DFT results

When Sn2Ge3SiN8 [Cm, monoclinic] (+1% biaxial strain in the (001) plane) is calculated with PET-OMAD-S (machine-learned potential), the volume is 11 Å³/atom.
We ran PET-MAD-S 1.6+D3(BJ) (machine-learned potential) on HgZn3S2Se2 [Pmm2, orthorhombic] and found that its volume is 22 Å³/atom.
We ran PBE+U on RbGd2CuSe4 [Cmcm, orthorhombic] and found that its volume is 28 Å³/atom. Measurements on it find a volume of 26.63 Å³/atom (diffraction).
We ran PBEsol on PtNiGe2 [Pmn2_1, orthorhombic] (-1% biaxial strain in the (001) plane) and found that its volume is 15 Å³/atom.
When Hg3Cd [P6_3/mmc, hexagonal] is calculated with PBE (remark: doubtful), the volume is 26 Å³/atom.
When bcc ruthenium metal is calculated with PET-OMat-S (machine-learned potential), the volume is 14 Å³/atom. Experimentally, Ru (P63/mmc) has a volume of 13.55 Å³/atom (diffraction).
We ran PET-MAD-S 1.6 (machine-learned potential) on Sn5SSe2Te2 [Imm2, orthorhombic] and found that its volume is 30 Å³/atom.
We ran SevenNet-0 (machine-learned potential) on InGaN2 [P3m1] and found that its volume is 14 Å³/atom.
When BaCaF2Br2 [R3m, rhombohedral] is calculated with PBE+D3, the volume is 26 Å³/atom.
We ran PBE on Li2TaNbO6 [R3, rhombohedral] and found that its volume is 11 Å³/atom.
We ran rev-vdW-DF2 on WAsBr [P-6m2, hexagonal] and found that its volume is 20 Å³/atom.
We ran PBE on Sr2BiTaO6 [I4/m, tetragonal] and found that its volume is 15 Å³/atom.
When Sc6InSnC2 [Fm-3m, cubic] (+2% uniaxial strain along [110]) is calculated with PBE, the volume is 19 Å³/atom.
We ran vdW-DF-C09 on Rh [Fm-3m] and found that its volume is 14 Å³/atom. Experimentally, Rh (Fm-3m) has a volume of 13.75 Å³/atom (diffraction).
When Ge5Si [Imm2, orthorhombic] is calculated with LDA, the volume is 21 Å³/atom.
When ZrN (zirconium mononitride) [P6_3/mmc, hexagonal] (-0.75% uniaxial strain along [11-20]) is calculated with LDA, the volume is 12 Å³/atom. In the lab, unstrained ZrN (Fm-3m) shows a volume of 11.99 Å³/atom (diffraction).
When CoNiSi4 [R-3m, rhombohedral] (+2% biaxial strain in the (0001) plane) is calculated with vdW-DF-cx, the volume is 13 Å³/atom.
We ran PBE on WGe2SiO8 [Immm, orthorhombic] (-2.4% biaxial strain in the (001) plane) and found that its volume is 10 Å³/atom.
When BaMn6CoO12 [R-3, rhombohedral] is calculated with PBE+U, the volume is 11 Å³/atom.
When In2TeSe [R3m, rhombohedral] is calculated with r2SCAN+D3(BJ), the volume is 33 Å³/atom.
When HfTaNb2N4 [C2/m, monoclinic] (-2% uniaxial strain along [100]) is calculated with PBE, the volume is 11 Å³/atom.
We ran MACE-MPA-0 (machine-learned potential) on TiMoC [R3m] and found that its volume is 12 Å³/atom.
When ScVHg [I4mm, tetragonal] is calculated with PBEsol (remark: not the ground state), the volume is 18 Å³/atom.
We ran LDA on cubic cadmium sulphide [F-43m, cubic] (+2% biaxial strain in the (001) plane) and found that its volume is 24 Å³/atom. When unstrained CdS (F-43m) is measured, the volume is 24.81 Å³/atom (diffraction).
When Mg2SeS [P4/mmm, tetragonal] is calculated with r2SCAN+rVV10, the volume is 19 Å³/atom.
We ran MACE-MPA-0 (machine-learned potential) on Mn2SeTe [C222, orthorhombic] (remark: doubtful) and found that its volume is 30 Å³/atom.
When In5P3As2 [I-4m2] is calculated with PBEsol+D3(BJ), the volume is 26 Å³/atom.
When Ga3AsSb2 [I-4m2, tetragonal] is calculated with LDA, the volume is 26 Å³/atom.
When HfZr3O8 [P-4m2, tetragonal] (+1.5% biaxial strain in the (001) plane) is calculated with PBE, the volume is 12 Å³/atom.
When Ga2AsBi [P-4m2, tetragonal] (-1.5% biaxial strain in the (110) plane) is calculated with PBE, the volume is 28 Å³/atom.
When InI3 [P21/c] (+3% biaxial strain in the (001) plane) is calculated with LDA, the volume is 39 Å³/atom.
We ran PBEsol on Pb2SnTiO6 [Amm2] (+0.5% biaxial strain in the (001) plane) and found that its volume is 13 Å³/atom.